Au₃Y (Pmmn)
functional: r²SCAN
E_coh: 4.34 eV per atom

KOH (P2₁/c)
functional: RPBE
cell volume per atom: 20.1 Å³ per atom
experiment: volume 14.04 Å³/atom (diffraction)

rock salt PbSe (Fm3̄m)
functional: r²SCAN
lattice parameter a: 6.175 Å
experiment: a = 6.12 Å (cubic, 298 K)

Rb(H2SeO3)(HSeO3) (P212121)
functional: B3LYP
formation energy from the elements: -1.04 eV per atom

Al₂Be₃Si₆O₁₈ beryl
functional: RPBE
c33: 256 GPa
c44: 59.1 GPa
c66: 80.6 GPa
experiment: C33 277.6 GPa (beryl, single crystal, 298 K), C44 66.1 GPa (hexagonal, single crystal, 298 K), C66 91 GPa (beryl, single crystal, adiabatic)

Rh2Si (Pnma)
functional: r²SCAN
E_coh: 5.93 eV per atom

c-Zr₃N₄, r2SCAN-optimized structure
functional: an optimally tuned hybrid with spin-orbit coupling
theoretical min. direct gap: 1.27 eV
experiment: band gap 1.6 eV (cubic (c-Zr3N4))

rock salt ZrN
functional: rVV10
lattice parameter a: 4.631 Å
experiment: a = 4.57 Å

GaBr₃ (P2₁/c)
functional: optB86b-vdW
formation energy from the elements: -0.78 eV per atom
experiment: GaBr3 (phase not stated): formation enthalpy -92.4 kcal/mol, or -1 eV/atom (298 K)

Nb₃CuO₈ (P2₁/c)
functional: AM05
lattice parameter a: 7.517 Å
unit-cell parameter b: 5.033 Å
c lattice constant: 15.281 Å
β angle: 107.38 degrees
experiment: a = 7.536 Å (powder X-ray diffraction, on the paper's own axes)

LiCuVO4 (Imma)
functional: LDA
cell volume per atom: 9.6 Å³ per atom
experiment: volume 10.29 Å³/atom (diffraction)

rock salt SrSe
functional: AM05
remark: without LO-TO splitting
top zone-centre optical mode: 131 cm⁻¹
experiment: zone-centre TO phonon 141 cm⁻¹

Hf3Si2 (P4/mbm)
functional: PBE+D3
lattice parameter a: 6.976 Å
c lattice constant: 3.613 Å
experiment: a = 7, c = 3.671 Å (U3Si2 type)

rock-salt NaF (Fm-3m)
functional: optB88-vdW
lattice parameter a: 4.633 Å
experiment: a = 4.64 Å (rock salt)

K₂CdC₄N₄ (Fd3̄m)
functional: r2SCAN+D3
c33: 22.1 GPa
c44: 2.1 GPa
c66: 2.1 GPa

AlHfAu₂ (Fm3̄m)
functional: r2SCAN0
lattice parameter a: 6.554 Å
experiment: a = 6.55 Å (Cu2AlMn type, from two-phase alloy of this nominal composition, X-ray powder diffraction)

zinc blende ZnS
functional: LDA
remark: of the electrons alone, at long wavelengths
refraction index: 2.49
optical anisotropy Δn: 0.000
experiment: refractive index 2.37 (sphalerite, at 589 nm, mineral); ZnS (wurtzite, P63mc): size of the birefringence 0.004 (single crystal, at 1400 nm)

MnCoNiLi₃O₆ (C2)
functional: PBE+D3
cell volume per atom: 8.3 Å³ per atom

orthorhombic CsPbBr3 (Pnma)
functional: GGA-PBEsol
lattice parameter a: 8.394 Å
unit-cell parameter b: 11.648 Å
c lattice constant: 7.971 Å
experiment: a = 5.874 Å (perovskite, on the paper's own axes)

EuLi₂GeS₄ (I4̄2m)
functional: r2SCAN0
formation energy from the elements: -1.48 eV per atom

Ca4PrO(BO3)3 (Cm)
functional: HSE
remark: 4f levels left out
theoretical min. direct gap: 6.03 eV

HgTe (F4̄3m)
functional: revPBE+D3
shear modulus of a randomly oriented polycrystal: 11.2 GPa
isotropic Young's modulus: 30.7 GPa
effective isotropic Poisson ratio: 0.375
c11: 48.5 GPa
c12: 36.9 GPa
c13: 36.9 GPa
experiment: shear modulus 14.6 GPa (290 K, Hill average from single-crystal stiffnesses), Young's modulus 39.4 GPa (290 K, Hill average from single-crystal stiffnesses), Poisson's ratio 0.344 (isotropic average of measured elastic constants), C11 54.8 GPa (zincblende, 290 K), C12 36.76 GPa (single crystal, 290 K, ultrasonic)

vaesite (NiS₂)
functional: GGA-PBE
shear modulus of a randomly oriented polycrystal: 50.4 GPa
isotropic Young's modulus: 129 GPa
effective isotropic Poisson ratio: 0.274
c11: 152 GPa
c12: 66.5 GPa
c13: 66.5 GPa

SnBa₂CsS₄Cl (P2₁/c)
functional: HSE
cell volume per atom: 31.6 Å³ per atom
experiment: volume 30.44 Å³/atom (153 K, diffraction)

CuSiO₃·H₂O (R3̄)
functional: BEEF-vdW
formation energy from the elements: -1.50 eV per atom
experiment: formation enthalpy -324.8 kcal/mol for CuSiO3(H2O) (dioptase)

K₂O₂ (Cmce)
functional: SCAN
cell volume per atom: 18.6 Å³ per atom
experiment: volume 19.10 Å³/atom (diffraction)

Ta₂SrO₆ (Pnma)
functional: r2SCAN+rVV10
E_coh: 7.31 eV per atom

ZrSi₂ (Cmcm)
functional: r2SCAN+rVV10
bulk elastic modulus: 133 GPa

Rb3Ti3O(PO4)3(P2O7) (Pca21)
functional: r2SCANh
formation energy from the elements: -2.79 eV per atom

Co₃S₄ (Fd3̄m)
functional: rVV10
cell volume per atom: 14.9 Å³ per atom
experiment: volume 14.91 Å³/atom (diffraction)

FeSb2O4 (P42/mbc)
functional: revPBE+D3
remark: D3 may have made this false
cell volume per atom: 15.8 Å³ per atom
experiment: volume 15.58 Å³/atom (diffraction)

HfGeO₄ (I4₁/a)
functional: r2SCAN+D4
bulk elastic modulus: 242 GPa
experiment: bulk modulus 242 GPa (high-pressure angle-dispersive powder X-ray diffraction)